Task: estimate the r2SCAN meta-GGA result for AgRuO4 (silver ruthenium oxide) in #88.
Answer: formation energy -0.66 eV atom⁻¹

Q: What does r2SCAN+rVV10 give for CuZn2AlS4 in I-42m?
A: The total magnetic moment per atom is 0.00 Bohr magnetons per atom.

Task: estimate the r2SCAN meta-GGA result for the (110) surface of Cs2LiTbCl6 in Fm-3m.
Answer: surface energy 0.21 J/m^2

Task: estimate the r2SCAN meta-GGA result for Mn6Ni16Si7 (manganese nickel silicide) in #225.
Answer: volume 11.6 A^3/atom
Experiment gives it a volume of 11.96 Å³/atom (diffraction).

Task: estimate the HSE06+D3 result for Sb2S3 in P21/c (temperature: 300).
Answer: κL along the highest-κL direction (BTE, HSE06, 300 K) 3.26 W/(m·K), direction-averaged LTC in the isotopically pure limit at 300 K (phonon BTE at the HSE06 level) 2.27 W/(m·K), fraction of the scattering of heat-carrying phonons arising from four-phonon (4ph) processes in an HSE06 Boltzmann transport calculation at 300 K 8.4 %, phonon mean free path at 50% cumulative lattice thermal conductivity at 300 K (BTE, HSE06) 25.0 nm, κL along a at 300 K (HSE06, BTE) 2.45 W/(m·K) and HSE06 phonon thermal conductivity in the b direction at 300 K from Boltzmann transport theory 1.05 W/(m·K)
Measurements on Sb2S3 (Pnma) find a thermal conductivity of 1.3 W/(m K) (300 K).

Q: What does r2SCAN meta-GGA give for MgZn3O4 (magnesium zinc oxide) in #31 (temperature: 300)?
A: The phonon thermal conductivity along the c axis at 300 K from r2SCAN Boltzmann transport calculations is 30.35 W/(m·K).

Q: What does r2SCAN+rVV10 give for Bi(TeO3)I in #14?
A: The G-modulus is 16 GPa and the Young's modulus is 41 GPa.

Task: estimate the r2SCAN, for the best-conducting or the mean polarisation result for CaBi3O6 (calcium bismuth oxide) in #148.
Answer: lowest plasmon excitation energy (polarization-averaged or polarized along the best-conducting direction) 1.72 eV